{"formula": "PbInF7", "sg": "#2", "xc": "G0W0@r2SCAN", "computed E_g^QP (G₀W₀) [eV]": 5.03}
{"formula": "PdS6Cl2", "sg": "#14", "xc": "G0W0@r2SCAN", "computed E_g^QP (G₀W₀) [eV]": 3.30}
{"formula": "LiGaGeO4", "sg": "#91", "xc": "G0W0@r2SCAN", "computed E_g^QP (G₀W₀) [eV]": 5.75}
{"formula": "PbZr3Si4O16", "sg": "#21", "xc": "G0W0@r2SCAN", "computed E_g^QP (G₀W₀) [eV]": 4.54}
{"formula": "ThNI (thorium nitride iodide)", "sg": "#129", "xc": "G0W0@r2SCAN", "computed E_g^QP (G₀W₀) [eV]": 4.29}
{"formula": "TlSbO2", "sg": "#15", "xc": "G0W0@r2SCAN", "computed E_g^QP (G₀W₀) [eV]": 2.38}
{"formula": "BiO(NO3) (bismuthyl nitrate)", "sg": "#54", "xc": "G0W0@r2SCAN", "computed E_g^QP (G₀W₀) [eV]": 4.90}
{"formula": "SnP2S6", "sg": "#146", "measured": "band gap 2.3 eV (layered rhombohedral R3, single crystal, UV-Vis-NIR transmission)", "xc": "G0W0@r2SCAN", "computed E_g^QP (G₀W₀) [eV]": 2.25}